beta-Pt2Si by r²SCAN => formation energy per atom -0.65 eV/atom [observed: Pt2Si (I4/mmm): formation enthalpy -213 kJ/mol (298 K)]
cubic CrGe [No. 198], ε_biax = +1.5% in the (001) plane by rev-vdW-DF2 => magnetic moment 0.51 μB/atom
tetragonal LiAgIn2S4 [No. 82] by HSE12s => theoretical band gap 2.54 eV
theta-Al2O3, uniaxially strained by -1% along [010] by GGA-PBEsol (remark: without LO-TO splitting) => top zone-centre optical mode 820 cm-1 [observed: unstrained Al2O3 (corundum, R-3c): highest zone-centre phonon 751 cm⁻¹ (ceramic, Raman backscattering)]
tetragonal LaFeSi3 [No. 107] by r²SCAN => formation energy per atom -0.47 eV/atom
Ba2InO3Cl [P4/nmm] by LC-ωPBE => theoretical band gap 8.63 eV
tetragonal CsKIn2Pb2 [No. 99] by r²SCAN (remark: doubtful) => density of states within about 0.2 eV of the Fermi energy 0.176 states/eV per atom
Hg3Te2I2 [I213] by B3LYP => theoretical band gap 2.77 eV [observed: Hg3Te2I2 (monoclinic, C2/c): band gap 2.1 eV]
trigonal In4Ga2P3As3 [No. 156], under an applied pressure of 1 GPa by HSE => lattice parameter a 4.122 angstrom, unit-cell parameter c 20.28 angstrom, crystal density 5.098 g/cm3, mean distance to the closest neighbouring atom 2.479 angstrom, shortest In–neighbor distance in the first coordination shell 2.531 angstrom, distance from In to its farthest first-shell neighbor 2.626 angstrom
orthorhombic Be4Se3O [No. 38] by r2SCAN+D3(BJ) (remark: without LO-TO splitting) => top zone-centre optical mode 659 cm-1
hexagonal In2O3 [No. 194] by HSE => theoretical min. direct gap 2.651 eV [observed: In2O3 (cubic, Ia-3): band gap 2.8 eV]
rhombohedral Pb5Ge2Si3 [No. 160] by GGA-PBEsol (remark: without LO-TO splitting) => top zone-centre optical mode 521 cm-1
tetragonal IrAgCu2 [No. 123], under an applied pressure of 2.5 GPa by DFT-LDA => density of states within about 0.2 eV of the Fermi energy 0.871 states/eV per atom, average Fermi velocity 3.596 10⁵ m/s
hexagonal LaIr3Pt2 [No. 191], at the lattice parameters of LaIr3Ni2 by optB88-vdW => density of states within about 0.2 eV of the Fermi energy 0.732 states/eV per atom
Rb2PtF6 [Fm-3m] by DD-r2SCANH => theoretical band gap 8.56 eV
monoclinic AuCu3O2 [No. 3] by r²SCAN => cell volume per atom 13.9 Å^3/atom
hexagonal SnNi3Ge2 [No. 191] by HSE => density of states within about 0.2 eV of the Fermi energy 0.428 states/eV per atom
orthorhombic Ca5Se4Te [No. 71] by r²SCAN => theoretical min. direct gap 2.353 eV
trigonal La3In2Ga [No. 164] by PET-OMAD-S (machine-learned potential) => cell volume per atom 27.9 Å^3/atom
NiSi2 [Fm-3m] by DFT-LDA => cell volume per atom 12.7 Å^3/atom [observed: volume 13.17 Å³/atom (diffraction)]
tetragonal NbN [No. 109], ε_biax = -1.2% in the (001) plane by HSE => theoretical band gap 0.80 eV [observed: unstrained NbN (δ, cubic, Fm-3m): band gap 0 eV (a metal, no gap)]
Ni3CuN [Pm-3m] by GGA-PBEsol => formation energy per atom -0.06 eV/atom
Dy2O2Se [P-3m1] by r²SCAN => density of states within about 0.2 eV of the Fermi energy 1.887 states/eV per atom, spin polarization P close to the Fermi level -100 %, maximum local spin moment 4.864 Bohr magnetons [observed: ordered moment 9 μB (for Dy, 1.5 K)]
NaBeP [P63/mmc] by GGA-PBEsol => theoretical min. direct gap 1.696 eV